DFT results

[PBE] PbSe5Sn4 (I4/mmm, tetragonal): lowest zone-centre optic mode frequency (negative when imaginary) = -41.07 cm⁻¹
[PBE+D3(BJ)] OSn (Pmn21, orthorhombic), +3.6% shear strain between [001] and [100]: mean NN distance = 2.154 Å, minimum first-shell coordination distance d_min of Sn = 2.154 Å, longest Sn bond length in the first coordination shell = 2.173 Å
[PET-OMat-S (machine-learned potential)] Co3Fe4Mn (Im-3m, cubic): E_form = 0.01 eV atom⁻¹
[TPSS] As3Ga4P (Pmm2, orthorhombic): electron effective mass m* = 0.06 m₀ [observed: GaP0.25As0.75 (alloy, F-43m): electron mass = 0.15 m_e (5.7e+18 carriers per cm³, 300 K, n-type, reflectivity and Faraday rotation)]
[PET-MAD-S 1.6 (machine-learned potential)] GaInSb2 (P3m1, trigonal), +4.5% shear strain between [11-20] and [1-100]: ΔE vs. the undeformed cell = 4.966 meV/atom, tangential stress = 1.097 GPa
[PBE+D3(BJ)] CdHgBr4 (P-4m2), -0.75% biaxial strain in the (001) plane (remark: without LO-TO splitting): highest optical phonon frequency at Γ = 191 cm⁻¹
[PBE] Ir3RuSi8 (C2/m, monoclinic): calculated VBM–CBM gap = 0.00 eV
[PBE] RuCoIr2Si8 (P2/m), -3% uniaxial strain along [010]: average volume per atom = 14.7 A^3/atom
[PBE] CsCl-type LiPd: mass density = 7.038 g/cm³, mean NN distance = 2.590 Å, lattice parameter a = 2.991 Å, average of the 8 shortest interatomic distances from the Pd site = 2.590 Å [observed: a = 2.977 Å (diffraction)]
[PBEsol+U] MgZn3O4 (P3m1), +2.4% biaxial strain in the (11-20) plane: calculated lowest direct bandgap = 1.507 eV [observed: MgZn3O4 (alloy, P63mc): band gap = 3.83 eV (film, optical absorption)]
[PBE] scheelite-type NaO4I (I41/a), +3% biaxial strain in the (001) plane: lowest zone-centre optic mode frequency (negative when imaginary) = 89.06 cm⁻¹, mean electronic dielectric constant ε∞ = 3.026, long-wavelength index of refraction (isotropic average) = 1.740 [observed: unstrained NaO4I (I41/a): refractive index = 1.705 (powder, at 589 nm, in the basal plane, grain immersion in white light)]
[PBE+D3(BJ)] O2Se (Pmc21, orthorhombic): lattice parameter a = 5.154 Å, lattice parameter b = 4.551 Å, unit-cell parameter c = 7.529 Å, mass density = 4.174 g/cm³, mean NN distance = 1.709 Å [observed: O2Se (selenolite, tetragonal, P42/mbc): density = 4.161 g/cm³ (299 K, X-ray diffraction)]
[optB86b-vdW+U] RbNiP3O9 (R3), on the lattice of KNiP3O9: largest local magnetic moment (spin contribution) = 1.818 μB
[PBEsol] AgMo3 (Pm-3m, cubic): bulk modulus K = 244 GPa
[PBE] GeO4Sn (Cmmm, orthorhombic): electron effective mass m* = 0.17 m₀
[PBEsol+D3(BJ)] Al4As3Sb (P-43m, cubic), +3% uniaxial strain along [001]: directionally averaged hole effective mass (harmonic mean) = 0.199 m₀, ΔE vs. the undeformed cell = 4.498 meV/atom, uniaxial stress (tension positive) = 2.111 GPa
[PET-MAD-S 1.6 (machine-learned potential)] SrCd2As2 (P-3m1), +2% uniaxial strain along [1-100]: ΔE vs. the undeformed cell = 2.546 meV/atom, uniaxial stress (tension positive) = 1.579 GPa
[SevenNet-0+D3(BJ) (machine-learned potential)] Ga2SeTe (P-6m2, hexagonal): C44 = 7.00 GPa
[PBE] Sb2Se2SnTe2, 2D sheet, +3.2% uniaxial strain along a shortest lattice vector, other dimensions held (remark: doubtful): E_vac − EF = 4.65 eV
[rev-vdW-DF2] FePd (Pm-3m, cubic) (remark: not the ground state): largest local magnetic moment (spin contribution) = 3.029 μB [observed: FePd (CuAuI type, P4/mmm): ordered moment = 2.85 μB (for Fe)]
[MACE-MPA-0+D3(BJ) (machine-learned potential)] Ge2N2O (Cmc21, orthorhombic): average volume per atom = 13.8 A^3/atom [observed: volume = 13.68 Å³/atom (diffraction)]
[PBEsol] HfN (P63/mmc, hexagonal), at 15 GPa (remark: without LO-TO splitting): highest optical phonon frequency at Γ = 719 cm⁻¹
[PBE+SOC] Ag (Fm-3m): DOS near EF (about ±0.2 eV) = 0.268 states/eV per atom, ⟨vF⟩ = 14.24 10⁵ m/s
[PBEsol] Ag3Li3Sn2 (Pmm2, orthorhombic), +1% biaxial strain in the (001) plane: average volume per atom = 17.5 A^3/atom
[PBEsol] HfZrCN (P21/m), +2.25% shear strain between [100] and [010]: DOS near EF (about ±0.2 eV) = 0.256 states/eV per atom, ΔE vs. the undeformed cell = 3.558 meV/atom, tangential stress = 4.214 GPa
[WC] SSnTi (P3m1, trigonal) (remark: doubtful: it includes the strain energy of another functional's geometry): E_form = -0.76 eV atom⁻¹
[CHGNet 0.3.0 (machine-learned potential)] Ge3MoSi5W3 (Cm, monoclinic): average volume per atom = 14.5 A^3/atom
[MACE-MPA-0 (machine-learned potential)] Al4CoPtRu2 (Cmmm, orthorhombic): average volume per atom = 13.4 A^3/atom
[optB88-vdW] hexagonal PtSn, -3% uniaxial strain along [11-20], other dimensions held (remark: without LO-TO splitting): highest optical phonon frequency at Γ = 176 cm⁻¹
[WC] AsCo (Pnma, orthorhombic) (remark: doubtful: it includes the strain energy of another functional's geometry): E_form = -0.30 eV atom⁻¹ [observed: formation enthalpy = -40.6 kJ/mol (298.15 K)]
[PBEsol] CdGe2HgSr4 (R-3m, rhombohedral), -2% biaxial strain in the (11-20) plane: ΔE vs. the undeformed cell = 6.420 meV/atom, average in-plane stress (tensile positive) = -1.801 GPa
[r2SCAN] beta-AlLi: DOS near EF (about ±0.2 eV) = 0.134 states/eV per atom